Compound & Space group & Case & measured & Method & Remark & Result \\
\hline
GaAg$_2$Li & #225 & - & - & r²SCAN & - & magnetic moment 0.00 μB/atom \\
zinc-blende gallium antimonide & #216 & - & density = 5.61 g/cm³ (cubic), cohesive energy = 2.99 eV per atom (enthalpy of atomisation) & r²SCAN & - & density 5.52 g/cm³; energy above competing phases -235 meV/atom; cohesive energy 2.93 eV/atom \\
ZnIr$_2$Ge & #225 & - & - & a learned potential, quasi-harmonic to first order, on a structure that the potential relaxed and DFT didn't & - & mean linear thermal expansion at 300 K by a learned potential 9.5 10⁻⁶/K; mean linear thermal expansion from 300 to 1000 K by a learned potential 9.8 10⁻⁶/K; mean Grüneisen parameter at 300 K by a learned potential 2.35; thermal pressure coefficient at 300 K by a learned potential 6.77 MPa/K; thermal expansion along a at 300 K by a learned potential 9.5 10⁻⁶/K; thermal expansion along b at 300 K by a learned potential 9.5 10⁻⁶/K \\
CuScSeS & C2/m & - & - & r²SCAN & - & magnetic moment 0.00 μB/atom \\
ordered CdSiSb$_{0.4}$As$_{1.6}$ & #82 & - & - & r²SCAN & - & density 5.11 g/cm³; energy above competing phases 25 meV/atom; cohesive energy 2.99 eV/atom \\
Bi$_4$Pd$_5$Dy$_4$ & #215 & - & - & r²SCAN & - & density 10.98 g/cm³; energy above competing phases 66 meV/atom; states at Fermi level 0.11 per eV per atom \\
SmBiB2O6 & P-1 & - & - & HSE & 4f levels left out & calculated least direct gap 5.11 eV \\
Tc$_2$TiSb & #225 & - & - & r²SCAN & - & density 9.71 g/cm³; energy above competing phases -76 meV/atom; cohesive energy 5.34 eV/atom; states at Fermi level 0.50 per eV per atom \\
ScSeI & #59 & - & - & r2SCAN+rVV10 & - & density 4.51 g/cm³; energy above competing phases -3 meV/atom; cohesive energy 4.53 eV/atom \\
LaRhH3 & Pm-3m & - & - & GGA-PBEsol & - & logarithmic mean energy of the phonons that couple 19.8 meV; London penetration depth without defects 42 nm; coherence length without defects 292 nm; spread of the superconducting gap over the Fermi surface 21 %; product of λ and the phonons' mean square energy 1748 meV² \\
GaScO$_3$ & #160 & - & - & DD-r2SCANH with spin-orbit coupling & - & calculated band gap 5.88 eV \\
In$_2$Cu & #123 & - & - & r²SCAN & - & phonon-limited resistivity at 300 K along the best direction in r2SCAN 11.73 μΩ cm; ratio of the highest to the lowest resistivity by direction in r2SCAN 1.03; phonon-limited resistivity at 77 K by Ziman's formula in r2SCAN 2.69 μΩ cm; rise of the phonon-limited resistivity with temperature at 300 K in r2SCAN 0.34 % per K; Drude lifetime of the electrons at 300 K in r2SCAN 7.2 fs; plasma energy in r2SCAN 7.57 eV \\
BaCu2As2 & P-3m1 & - & - & GGA-PBEsol & - & density 6.44 g/cm³; states at Fermi level 0.77 per eV per atom \\
InPb$_2$LiSe$_4$ & #12 & - & - & r2SCAN+rVV10 & without LO-TO splitting & highest zone-center phonon 208 cm-1 \\
cubic NiP2 & Pa-3 & - & - & r²SCAN & - & magnetic moment 0.00 μB/atom \\
Sc$_2$(CN$_2$)$_3$ (scandium carbodiimide) & #12 & - & - & r2SCAN+rVV10 & - & density 2.59 g/cm³; cohesive energy 6.29 eV/atom \\
ordered In$_{0.25}$Ga$_{0.75}$As$_{0.25}$P$_{0.75}$ & #8 & - & - & r2SCAN+rVV10 & - & magnetic moment 0.00 μB/atom \\
Au$_2$BaSi$_2$ & #139 & - & - & r²SCAN & - & volume 22.1 Å³/atom \\
AcNaPo$_2$ & #166 & - & - & HSE & - & calculated band gap 2.05 eV \\
LaB$_2$N$_3$ & #36 & - & - & r²SCAN & - & static dielectric constant 16.2 \\
PdCaLiH$_3$ & #176 & - & - & r²SCAN & - & density 3.44 g/cm³; cohesive energy 2.93 eV/atom; states at Fermi level 0.061 per eV per atom \\
KCa$_4$B$_3$O$_9$ & #40 & - & - & HSE06, on the structure from r2SCAN, of the electrons alone, at long wavelengths & - & refractive index in HSE06 1.698; birefringence in HSE06 0.038 \\
RuLuH & #123 & - & - & r2SCAN+rVV10 & - & calculated band gap 0.00 eV \\
Li2Si6O13 & Cc & - & - & r2SCAN+rVV10 & - & density 2.29 g/cm³; cohesive energy 6.24 eV/atom \\
MgLi$_2$H$_4$ & #139 & - & - & r2SCAN+rVV10 & - & calculated least direct gap 4.37 eV \\
Tl$_5$CuMg$_4$ & #83 & - & - & PBEsol, at 300 K with vibrations & - & volume at 300 K with vibrations by PBEsol 23.80 Å³ per atom \\
Ra2GeO4 & Pnma & temperature: 300 & - & Boltzmann equation in r2SCAN & - & mean width of the phonons, as a share of their frequency, at 300 K by the Boltzmann equation in r2SCAN 8.6 % \\
MgSb$_2$O$_6$ (magnesium antimonate) & #136 & - & band gap = 4.05 eV (powder, UV-vis diffuse reflectance) & DD-r2SCANH with spin-orbit coupling & - & calculated band gap 4.49 eV \\
Cr3BN & Cmcm & - & - & GGA-PBEsol & - & formation energy -0.52 eV/atom \\
Bi$_2$YO$_4$I & #123 & - & - & r²SCAN & - & Fröhlich coupling α of the electrons 1.22; binding of the electrons' large polaron 51.3 meV; mean energy of the longitudinal polar phonons 42 meV; electronic permittivity behind the polarons 5.94; static permittivity behind the polarons 25.0 \\
NaLiSO$_4$ (lithium sodium sulfate) & #82 & - & - & r²SCAN & - & static dielectric constant 4.4 \\
Mo2In9S4 & P-3m1 & - & - & r2SCAN+rVV10 & - & density 6.61 g/cm³; energy above competing phases 24 meV/atom; cohesive energy 3.58 eV/atom; states at Fermi level 0.30 per eV per atom \\